{"formula": "Pt", "sg": "Fm-3m", "xc": "r²SCAN", "elastic modulus C44 [GPa]": 56.99, "isotropic Poisson ratio (VRH)": 0.412, "polycrystalline P-wave velocity [km/s]": 4.024, "transverse wave speed cT in a polycrystalline solid [km/s]": 1.556, "Debye temperature from elastic constants [K]": 211.4, "expt.": "C44 = 76 GPa (fcc), Poisson's ratio = 0.38 (fcc, commercial purity), longitudinal speed of sound = 4.08 km/s (ultrasonic), transverse speed of sound = 1730 m/s (293 K), Debye temperature = 234 K (0 K)"}
{"formula": "Sc", "sg": "Fm-3m", "xc": "r²SCAN", "elastic modulus C44 [GPa]": 30.31, "isotropic Poisson ratio (VRH)": 0.343, "polycrystalline P-wave velocity [km/s]": 5.048, "transverse wave speed cT in a polycrystalline solid [km/s]": 2.468, "Debye temperature from elastic constants [K]": 281.5, "expt.": "Sc (P63/mmc): Poisson's ratio = 0.279 (polycrystal, 295 K), longitudinal speed of sound = 5.57 km/s, transverse speed of sound = 3.07 km/s, Debye temperature = 360 K (low-temperature value)"}
{"formula": "K2CdZnAs2", "sg": "P-6m2", "xc": "PET-MAD-S 1.6 (machine-learned potential)", "remark": "doubtful: the cell is unstable against strain in DFT", "elastic modulus C44 [GPa]": 15.48, "isotropic Poisson ratio (VRH)": 0.230, "polycrystalline P-wave velocity [km/s]": 3.984, "transverse wave speed cT in a polycrystalline solid [km/s]": 2.358, "Debye temperature from elastic constants [K]": 255.8}
{"formula": "In2GaAs3", "sg": "P3m1", "case": "constrained to the In2GaP3 lattice", "xc": "GGA-PBE", "elastic modulus C44 [GPa]": 24.02}